First-principles data

- Sr2CoO2Br2 [#139], nitrogen substituting for oxygen (NO), 1 of 10 replaced: rVV10 substitutional energy 3.33 eV
- CaAl2O4 [P21/m], Pt substituting for Al (site 2 of 2), 25% Pt: AM05 computed width of the largest electronic gap close to EF 0.681 eV, computed energy of the lowest unoccupied state relative to the highest occupied state 0.000 eV
- Z-phase NbCrN, neutral interstitial boron atom (B_i), cell size N_atoms = 24: r2SCAN DOS near EF (about ±0.4 eV) 0.368 states/eV per atom
- TiMo3S6Te2 [#1], neutral tellurium self-interstitial (Te_i), 24-atom supercell, referenced to the pure elements: HSE06+D3(BJ) (remark: doubtful: it includes the strain energy of another functional's geometry) formation energy 2.09 eV
- InGeS3 [#162]: PBEsol+D3(BJ) electron band mass 0.16 m₀
- ZnSiPAs [#24], bismuth substituting for phosphorus (BiP), 1 of 8 replaced: HSE06 (remark: doubtful: it includes the strain energy of another functional's geometry) substitutional energy 1.69 eV
- Ag5Al(11-20) slab [#164], 8.7 Å thick: r2SCAN E_vac − EF 4.21 eV
- magnesium peroxide (MgO2) [#205], palladium substituting for magnesium (PdMg), 1 of 16 replaced: HSE06 (remark: doubtful: it includes the strain energy of another functional's geometry) substitutional energy 5.57 eV
- PbSnS2(0 1 0) slab [#12], 12.3 Å thick: r2SCAN+SOC (remark: doubtful: the cells may differ in a second way, such as a distortion that only some of them made, so their differences needn't come from the stated change) ionization energy 4.60 eV
- Zr3N2 [#160]: r2SCAN unit-cell parameter a 3.241 angstrom, c lattice constant 24.05 angstrom
- beta-TaNO(1 0 0) slab [#14], 9.8 Å thick: WC (remark: doubtful: it includes the strain energy of another functional's geometry) E_surf 1.49 J m⁻²
- ordered Zr0.5Ti0.5Se2 [#10], calcium substituting for titanium (CaTi), 1 of 4 replaced: r2SCAN+rVV10 unit-cell parameter a 6.031 angstrom, lattice constant b 3.753 angstrom, c lattice constant 6.471 angstrom, mean distance between the dopant and its 6 nearest neighbours 2.849 angstrom, per-atom volume change ΔV/V0 2.419 %
- CuSn2GaO4 [C2/m], (100) surface, 16.9 Å film: r2SCAN+D3(BJ)-ATM conduction band minimum below the vacuum level 3.36 eV
- ordered Si0.5Ge0.5 [#5]: HSE06 computed width of the largest electronic gap close to EF 1.024 eV, computed energy of the lowest unoccupied state relative to the highest occupied state 1.024 eV [experiment: Si0.5Ge0.5 (alloy, amorphous): optical gap 1.45 eV (film, hydrogenated a-Si,Ge:H, about 50 at.% Ge, glow discharge, Tauc plot)]
- SrGaBi [#62], neutral bismuth vacancy defect (VBi), cell size N_atoms = 24: optB88-vdW DOS near EF (about ±0.4 eV) 0.290 states/eV per atom
- Co5Al2Ga4 [#44]: MACE-MPA-0 (machine-learned potential) formation energy per atom -0.38 eV/atom
- nickel selenide (NiSe) [#166], antimony substituting for nickel (SbNi), 1 of 14 replaced: optB88-vdW (remark: doubtful: it includes the strain energy of another functional's geometry) substitutional energy 1.26 eV
- ScIn2AlN4 [R3m], Ge substituting for Al, 1 in 4: HSE06 (remark: doubtful: it includes the strain energy of another functional's geometry) substitutional energy 4.30 eV
- BaCuGe3(1 0 0) slab [#107], 4.5 Å thick: PBEsol+SOC E_vac − EF 3.63 eV
- CaRu2O6 [P-31m], neutral O vacancy, 27-atom cell: HSE06 net spin magnetic moment per cell 6 Bohr magnetons, largest single-site spin moment (m_max) 1.764 Bohr magnetons
- Ca2Mg3Ag [P63/mmc], Pb substituting for Ag, 1 in 6: HSE06 DOS near EF (about ±0.4 eV) 0.491 states/eV per atom
- Ag2GeS3(0 1 0) slab [#9], 18.1 Å thick: HSEsol computed band gap 1.84 eV [experiment: bulk Ag2GeS3 (Cmc21): band gap 1.98 eV (optical absorption edge)]
- WIr2Co [#38], copper substituting for iridium (CuIr) (site 3 of 3), 1 of 16 replaced: PBEsol DOS near EF (about ±0.4 eV) 0.708 states/eV per atom, degree of spin polarisation around EF 0.52 %, largest single-site spin moment (m_max) 0.560 Bohr magnetons
- Sc3NiGa3Ge2 [P-62m], (10-10) surface, 22.9 Å film: LDA (remark: doubtful: it includes the strain energy of another functional's geometry) E_surf 1.27 J m⁻²